1. Li8Sr2Ga9 [R-3m]: r2SCAN volume 18.3 Å³ per atom
2. α-Sr3(PO4)2 [R-3m]: PBE volume 13.2 Å³ per atom [expt.: volume = 12.76 Å³/atom (diffraction)]
3. rhombohedral LaCo [R-3m]: r2SCAN volume 24.3 Å³ per atom
4. Er2NiSb2 [P-4m2]: r2SCAN volume 24.0 Å³ per atom